Computed values

K2YInO4 in P2/m was studied in GGA-PBEsol, where its Hill-averaged shear modulus GH equals 50.57 GPa, its Young's modulus E in the Hill approximation equals 127.9 GPa, its Poisson's ratio from the Hill-averaged bulk and shear moduli equals 0.264, its longitudinal acoustic velocity (polycrystalline average) equals 5.753 km s⁻¹ and its shear sound speed (polycrystalline) equals 3.258 km s⁻¹. monoclinic NbNi2 in C2/m, No. 12 was studied in PBEsol+DMFT, where its largest lasting magnetic moment of any d shell in the paramagnetic regime equals 0.115 μ_B, its largest equal-time local magnetic moment of any d shell equals 1.746 μ_B and its QP mass enhancement equals 1.297. Rb2YScSeS3 in Pm was studied in SevenNet-0 (machine-learned potential), where its bulk modulus K equals 42 GPa. Within HSE, K2Pt3Se4 in Fmmm is found to have an enthalpy of formation of -0.84 eV atom⁻¹. BeZnSe2 in P-4m2 (-1% uniaxial strain along [001]) was studied in SOGGA, where its E_strain equals 0.445 meV atom⁻¹ and its uniaxial stress (tension positive) equals -0.684 GPa. tetragonal CaCuTeF in P4/nmm, No. 129 (+0.75% biaxial strain in the (001) plane) was studied in LAK, where its E_strain equals 0.326 meV atom⁻¹ and its average in-plane stress (tensile positive) equals 0.590 GPa. monoclinic Cu5Bi in C2/m, No. 12 was studied in sX-LDA, where its calculated bandgap energy equals 0.00 eV. tetragonal In2AlAs2Sb in I-4m2, No. 119 (at 3 GPa) was studied in r2SCAN0, where its calculated lowest direct band-gap energy E_dir equals 1.886 eV. cubic ZrAuCuIn in F-43m, No. 216 was studied in r²SCAN, where its ρ equals 10.77 g cm⁻³, its mean nearest-neighbour (NN) spacing equals 2.859 Å, its a-axis lattice constant equals 6.603 Å and its mean distance d_avg of the 8 nearest atoms from the Au site equals 2.859 Å. Co2HfSi2 in I4/mmm (at 4 GPa) was studied in LDA, where its near-Fermi-level density of states (DOS, window half-width ≈ 0.2 eV) equals 0.463 states/eV per atom. Within r²SCAN, φ-AgIn2 in I4/mcm is found to have a bulk resistivity × MFP, c direction of 10.49 10⁻¹⁶ Ω m². Within PBE0, tetragonal MgIn2ZrN4 in I-42m, No. 121 is found to have a calculated lowest direct band-gap energy E_dir of 3.710 eV. Within GGA-PBEsol, tetragonal LaMn2AlGaGe in P4mm, No. 99 is found to have an enthalpy of formation of -0.18 eV atom⁻¹. Within rMS-RPBEl, HfAu4Ga in Cmmm is found to have a near-Fermi-level density of states (DOS, window half-width ≈ 0.2 eV) of 0.226 states/eV per atom. Within GGA-PBEsol, rhombohedral Sr2AgO2I in R-3m, No. 166 is found to have a harmonic mean of the directional hole effective masses of 0.657 m_0, a Hill-averaged shear modulus GH of 18.34 GPa, a Young's modulus E in the Hill approximation of 49.00 GPa, an elastic modulus C11 of 80.57 GPa and an elastic modulus C12 of 39.84 GPa. Within r2SCAN+D3(BJ)-ATM, Lu2ZnTiO6 in R-3 (on the lattice of La2ZnTiO6) is found to have a static k value of 41.1. Within GGA-PBEsol, monoclinic Ru3Co2Al5 in P2/m, No. 10 is found to have a bulk resistivity at room temperature of 10.9 uOhm cm. Within PET-OMat-S (machine-learned potential), Nb3Mo3RuIr in Pmm2 is found to have a Hill-averaged shear modulus GH of 104.4 GPa, a Young's modulus E in the Hill approximation of 272.6 GPa, a Poisson's ratio from the Hill-averaged bulk and shear moduli of 0.305, a longitudinal acoustic velocity (polycrystalline average) of 5.842 km s⁻¹, a shear sound speed (polycrystalline) of 3.095 km s⁻¹ and a θD from the mean sound velocity of 405.6 K. Within GAM, orthorhombic HfSi2GeO8 in Cmm2, No. 35 is found to have a harmonic mean of the directional hole effective masses of 1.814 m_0. monoclinic InGaNSb in Pm, No. 6 was studied in rev-vdW-DF2 (remark: doubtful: it includes the strain energy of another functional's geometry), where its enthalpy of formation equals 0.06 eV atom⁻¹. Within r²SCAN, tetragonal ordered Ba0.5Ca0.5 in P4/mmm, No. 123 is found to have a near-Fermi-level density of states (DOS, window half-width ≈ 0.2 eV) of 1.696 states/eV per atom, an average vF of 2.409 10⁵ m/s, an orientationally averaged unscreened plasma frequency of 2.393 eV, a basal-plane Drude plasma energy ħω_p of 2.386 eV, a c-axis unscreened plasma energy of 2.406 eV and a ρ × λ (directional average) of 24.76 10⁻¹⁶ Ω m². Within HSE, orthorhombic Ba4SeS2Te in Pmmm, No. 47 is found to have a volume per atom of 36.7 Å3/atom. tetragonal ZrNi2As2 in I4/mmm, No. 139 was studied in GGA-PBEsol (remark: without LO-TO splitting), where its top zone-centre optical mode equals 284 cm⁻¹. PbSi7C8 in R3m was studied in GFN1-xTB (tight binding), where its CBM effective mass equals 0.64 m_0. Within PET-MAD-S 1.6 (machine-learned potential), tetragonal La3ZnIn2 in P4/mmm, No. 123 is found to have a volume per atom of 28.8 Å3/atom. Within r²SCAN, AlB2-type ZrB2 is found to have an a-axis lattice constant of 3.167 Å, a unit cell dimension c of 3.553 Å, a ρ of 6.073 g cm⁻³, a mean nearest-neighbour (NN) spacing of 2.069 Å, a shortest B nearest-neighbour distance of 1.828 Å and a distance from B to its farthest first-shell neighbor of 1.828 Å. Experimentally, it has a = 3.167, c = 3.531 Å (AlB2-type hexagonal (C32), ceramic, X-ray diffraction) and a density of 6.085 g/cm³. Within r2SCAN+D4, trigonal Ca2SF2 in P-3m1, No. 164 is found to have a calculated lowest direct band-gap energy E_dir of 4.067 eV. InSb in Cmcm (+1.2% biaxial strain in the (010) plane) was studied in SevenNet-0 (machine-learned potential) (remark: doubtful), where its volume per atom equals 30.6 Å3/atom. When unstrained InSb (F-43m) is measured, the volume is 33.85 Å³/atom (diffraction). Within GGA-PBEsol, antifluorite Li2O (+3% uniaxial strain along [001]) is found to have an E_strain of 4.527 meV atom⁻¹ and a uniaxial stress (tension positive) of 6.000 GPa. Within r²SCAN, trigonal ZrSiC2 in P3m1, No. 156 (remark: doubtful) is found to have a CBM effective mass of 0.26 m_0. Within r2SCAN+D3(BJ), BeHgZn2S4 in I-42m is found to have a volume per atom of 19.1 Å3/atom. Within PET-MAD-S 1.6 (machine-learned potential), Rb5CuSbAs in R3m is found to have a lowest Γ-point phonon frequency excluding acoustic modes (imaginary reported as negative) of 38.98 cm⁻¹.